First-principles data

* CuAlSTe (Cc, #9), +3% biaxial strain parallel to (001): GGA-PBEsol (remark: without LO-TO splitting) highest zone-center phonon 398 cm⁻¹
* Cu4TiTe4 (I-42m), +0.75% uniaxial strain along [110]: r²SCAN (remark: without LO-TO splitting) highest zone-center phonon 281 cm⁻¹
* ZnTlAlSe3Te (P1), -0.5% biaxial strain in the (001) plane: r²SCAN (remark: without LO-TO splitting) highest zone-center phonon 352 cm⁻¹
* InAl4N3As2 (I-4m2, #119): r²SCAN (remark: without LO-TO splitting) highest zone-center phonon 630 cm⁻¹
* Cs2LiAlF6 (P-3m1, #164), at the lattice parameters of Cs2LiRhF6: r2SCAN+D3(BJ) (remark: without LO-TO splitting) highest zone-center phonon 657 cm⁻¹
* ZnPbSn2P3Sb (P1, #1): PET-OMAD-S (machine-learned potential) (remark: without LO-TO splitting) highest zone-center phonon 326 cm⁻¹
* Bi2Sb4O8Se (P-1, #2), at the lattice parameters of Bi2Sb4O8S: r²SCAN (remark: without LO-TO splitting) highest zone-center phonon 693 cm⁻¹
* LaLuInF7 (Amm2, #38): r²SCAN (remark: without LO-TO splitting) highest zone-center phonon 499 cm⁻¹
* ZrS3 (zirconium trisulfide) (P21/m, #11), +1% uniaxial deformation along [100]: PET-OMat-S+D3(BJ) (machine-learned potential) (remark: without LO-TO splitting) highest zone-center phonon 516 cm⁻¹; vs measured: unstrained ZrS3 (monoclinic ZrS3 type, P21/m): highest zone-centre phonon 527 cm⁻¹ (Raman spectroscopy)
* BaPtSn (P-6m2, #187): WC (remark: without LO-TO splitting) highest zone-center phonon 175 cm⁻¹
* Hg5MgS4Te2 (P3m1, #156): MACE-MPA-0 (machine-learned potential) (remark: without LO-TO splitting) highest zone-center phonon 280 cm⁻¹
* B1 barium monoxide, shear strain of +3% between the [001] and [110] directions: r²SCAN (remark: without LO-TO splitting) highest zone-center phonon 105 cm⁻¹; vs measured: unstrained BaO (Fm-3m): highest zone-centre phonon 146 cm⁻¹ (infrared TO mode)
* ordered GaAs0.5Sb0.5 (P3m1, #156), 6 GPa: r²SCAN (remark: without LO-TO splitting) highest zone-center phonon 283 cm⁻¹
* Cs2AgAs (Cmcm, #63), +3% biaxial strain parallel to (001): r2SCAN+D4 (remark: without LO-TO splitting) highest zone-center phonon 211 cm⁻¹
* BaS2 (barium disulfide) (Immm, #71), +2.4% biaxial strain parallel to (010): r²SCAN (remark: without LO-TO splitting) highest zone-center phonon 490 cm⁻¹; vs measured: BaS2 (C2/c): highest zone-centre phonon 474 cm⁻¹ (nanostructure, Raman)
* Sc3RhNi2 (P4/mmm, #123): HSE12s (remark: without LO-TO splitting) highest zone-center phonon 291 cm⁻¹
* RbAsS2 (Cc): r²SCAN (remark: without LO-TO splitting) highest zone-center phonon 439 cm⁻¹
* CoN (F-43m), at 9 GPa: GGA-PBEsol (remark: without LO-TO splitting) highest zone-center phonon 675 cm⁻¹
* HfZrSn2S8 (I-4m2, #119): MACE-MPA-0 (machine-learned potential) (remark: without LO-TO splitting) highest zone-center phonon 416 cm⁻¹
* α-germanium monoselenide (Pnma, #62), -1.5% biaxial strain parallel to (001), zero out-of-plane strain: r2SCAN+rVV10 (remark: without LO-TO splitting) highest zone-center phonon 238 cm⁻¹; vs measured: unstrained GeSe (gamma, hexagonal layered, P63mc): highest zone-centre phonon 269 cm⁻¹ (Raman spectroscopy)
* Pb2CdSnTe4 (R3m, #160): PET-OMat-S (machine-learned potential) (remark: without LO-TO splitting) highest zone-center phonon 128 cm⁻¹
* CoIn2 (P4/mmm, #123): r²SCAN (remark: without LO-TO splitting) highest zone-center phonon 230 cm⁻¹
* Zn4Al (C2/m, #12): HSE06 (remark: without LO-TO splitting) highest zone-center phonon 267 cm⁻¹
* Ti2WIn (P4/mmm), +1% uniaxial strain along [110]: GGA-PBEsol (remark: without LO-TO splitting) highest zone-center phonon 287 cm⁻¹